Compound & Space group & Case & Theory & Remark & Maximum zone-center phonon frequency (no LO-TO splitting) [1/cm] & expt. \\
\hline
akimotoite (MgSiO3) & R-3 & -2% uniaxial strain along [0001] & rigid-ion Morse (force field) & without LO-TO splitting & 936 & unstrained MgSiO3 (R-3): highest zone-centre phonon = 802 cm⁻¹ (powder, 293 K, Raman spectroscopy) \\
Mg$_2$ZnO$_3$ & #164 & ε_[0001] = +2%, uniaxial & DFT (PBE) & without LO-TO splitting & 593 & - \\
Cs$_2$AuInBr$_6$ & #139 & - & DFT (PBE) & without LO-TO splitting & 209 & - \\
RhCoAl$_2$ & #123 & - & DFT (PBEsol) & without LO-TO splitting & 424 & - \\
K3Cl2Br & I4/mmm & +1% uniaxial strain along [110] & DFT (PBEsol) & without LO-TO splitting & 145 & - \\
CoCu$_2$Al$_3$ & #123 & - & PET-OMat-S (machine-learned potential) & without LO-TO splitting & 367 & - \\
CuPt-ordered InGaAs2 & R3m & +0.8% biaxial strain in the (0001) plane & PET-OMat-S (machine-learned potential) & without LO-TO splitting & 230 & - \\
wurtzite InN & #186 & (10$\bar{1}$0) in-plane biaxial strain of +2% & SevenNet-l3i5+D3(BJ) (machine-learned potential) & without LO-TO splitting & 550 & InN (F-43m): highest zone-centre phonon = 457 cm⁻¹ (film, Raman scattering) \\
AlGaZnO$_4$ & #160 & - & DFT (PBE) & without LO-TO splitting & 696 & - \\
Hf$_2$ZrMoN$_4$ & #25 & - & MACE-MPA-0 (machine-learned potential) & without LO-TO splitting & 479 & - \\
Na2MoO4 & Fd-3m & +1% uniaxial strain along [001], other dimensions held & DFT (r2SCAN) & without LO-TO splitting & 907 & unstrained Na2MoO4 (cubic spinel, Fd-3m): highest zone-centre phonon = 888 cm⁻¹ (powder, 300 K, Raman spectroscopy) \\
AgY & Pm-3m & - & DFT (r2SCAN) & without LO-TO splitting & 122 & - \\